Rh2InSn3 in Fmm2; HSE06; density of electronic states g(E) within roughly 0.2 eV on either side of the Fermi level 0.374 states/eV per atom
L12 Ni3Sn in Pm-3m, No. 221; HISS; calculated energy band gap 0.0 eV; vs observed: Ni3Sn (P63/mmc): band gap = 0 eV (metallic, no gap)
Cd3Se2Te in C222, No. 21; PET-OMAD-S+D3(BJ) (machine-learned potential); mean κ_lat (T = 300 K) 3.174 W/m·K; directionally averaged lattice thermal conductivity at 300 K without isotope scattering 3.206 W/m·K
KZnSb in P63/mmc, No. 194; SevenNet-0+D3(BJ) (machine-learned potential); cell volume per atom 30 Å³/atom; vs observed: volume = 31.24 Å³/atom (diffraction)
Au2GeSe3 in Imm2; PBEsol; cell volume per atom 25 Å³/atom
PtPd2Si4 in R-3m, No. 166, at a pressure of 3 GPa; r2SCAN; cell volume per atom 16 Å³/atom
Na2LaBiTe4 in P2/m; HSE06; calculated energy band gap 1.8 eV
Ag2CuGeS4 in I-4, No. 82; AM05; density of electronic states g(E) within roughly 0.2 eV on either side of the Fermi level 0.726 states/eV per atom
Ga3AlAs2Bi2 in Cmm2, No. 35; r2SCAN (remark: without LO-TO splitting); maximum zone-center phonon frequency (no LO-TO splitting) 320 cm^-1
ScAlCO in P63mc, No. 186, under uniaxial strain of +1.6% in the [1-100] direction, other dimensions fixed; r2SCAN; calculated energy band gap 1.5 eV
B3P2Sb in P-4m2, No. 115; vdW-DF3-opt1; formation energy from the elements -0.1 eV/atom
ordered Ba0.8Sr0.2O in I4/m, No. 87; r2SCAN; cell volume per atom 20 Å³/atom